Calculated properties

crystal; symmetry; system; measured; method; remark; calculated band gap [eV]
Zn4Al; R-3m; (10-11)-oriented surface, 9.6 Å film; -; HSE06; -; 0.0
Ge5Si; P21/m; (100)-oriented surface, 13.8 Å film, hydrogen-capped; -; HSE06; -; 1.4
Mn3Zn2Ga2; C2/m; (100)-oriented surface, 9.0 Å film; -; PBEsol+DMFT; -; 0.0
Mg2RuH6; Fm-3m; (111)-oriented surface, 3.8 Å film; -; r2SCAN; -; 3.8
Sr3Rh4Zn2; -; film, in (001) orientation,, about 8 Å thick (on the ordered crystal's own axes); -; MS0; -; 0.0
Ni6BSn2; Fm-3m; (111)-oriented surface, 17.4 Å film; -; HSE06; -; 0.0
Cu2NiO3; Pmmn; (100) surface, 5.9 Å film; -; r2SCAN; not the ground state; 0.0
Mg6Zr3Sc5; Amm2; -; -; SOGGA11; -; 0.0
Bi3AsTe3; P21/m; (010) surface, 4.3 Å film; -; HSE06; -; 0.8
MnFe3Co10; Pm; -; -; HSE06; -; 0.0
Ba2Zn2O2SeTe; P3m1; (11-20)-oriented surface, 8.4 Å film; -; HISS+SOC; -; 3.2
ScZr2Rh4Zn; R-3m; (11-20)-oriented surface, 9.0 Å film; -; r2SCAN; -; 0.0
In4AlAs5; Cm; -; -; HSE06; -; 0.8
Ba2SrRuSb2O6; P-3m1; -; -; PBEsol; -; 0.0
BaAg3In; -; film, in (100) orientation,, about 8 Å thick, with Cu for the outermost Ag; -; HSEsol+SOC; -; 0.0
HfCu4Zn4; I4/mmm; (100) surface, 16.8 Å film; -; PBEsol; -; 0.0
Na2NiO3; C2/m; -; -; DD-r2SCANH; -; 2.5
Zr8CN2; C2/m; (010)-oriented surface, 11.5 Å film; -; MS-B86bl; -; 0.0
Ti2VO6; Pnnm; (010)-oriented surface, 9.9 Å film; -; PBEsol; -; 0.0
Cs2BiF6; Fm-3m; (110)-oriented surface, 9.9 Å film; -; HSE06; -; 0.0
SrNi2P2; I4/mmm; (100) surface, 11.7 Å film; bulk SrNi2P2 (Immm): band gap 0 eV (a metal, no gap); HSE06; -; 0.0
Mg5PdAg4; -; (101) film, about 13 Å thick ({510} on the underlying cubic axes), with Cu for the outermost Ag; -; HSE06; -; 0.0
Ni4Si; I4/m; (110) surface, 7.7 Å film; -; mBEEF; -; 0.0
Nb3WMo2; Imma; (001)-oriented surface, 6.8 Å film; -; SG4; -; 0.0